Calculations on SrScF5 (C2/c) with r2SCAN yield a ΔEf of -4.26 eV/atom.

Calculations on GdB2C (Pmma) with r2SCAN yield a ΔEf of -0.51 eV/atom.

With r2SCAN, we obtain for Re2Mn2C (P-3m1) a ΔEf of 0.03 eV/atom.

Calculations on La2FeS4 (P21/m) with HSE06+D3 yield a ΔEf of -2.08 eV/atom.

With r2SCAN, we obtain for Cs5KAsI3 (Amm2) a ΔEf of -1.19 eV/atom.

With r2SCAN, we obtain for Au2RuO5 (Imma) a ΔEf of -0.50 eV/atom.

With r2SCAN, we obtain for Hf2B (C2/m) a ΔEf of -0.53 eV/atom.

Calculations on Cu3RuO4 (C2/m) with r2SCAN yield a ΔEf of -0.67 eV/atom.

With r²SCAN+U, we obtain for MgAl4V3O4(BO3)4 (Pm) a ΔEf of -2.86 eV/atom.

With r²SCAN+U, we obtain for Fe2O(SO4)2·6H2O (P-1) a ΔEf of -1.29 eV/atom.

Experiment gives CsPO3 (P21/c) a formation enthalpy of -1241 kJ/mol (298.15 K, National Bureau of Standards evaluation). With r²SCAN0, we obtain for CsPO3 (I-4) a ΔEf of -2.47 eV/atom.

Calculations on CuCoF3 (Pmn21) with r²SCAN+U yield a ΔEf of -1.86 eV/atom.

With r2SCAN, we obtain for HfMnSn2 (Cmmm) a ΔEf of -0.06 eV/atom.

Calculations on Ti2GeO2 (P63/mmc) with r2SCAN yield a ΔEf of -2.12 eV/atom.

Calculations on In3B4 (C2/m) with r2SCAN yield a ΔEf of 0.05 eV/atom.

With r2SCAN, we obtain for Mg2Cr5C3 (R-3m) (treated as non-magnetic) a ΔEf of 0.19 eV/atom.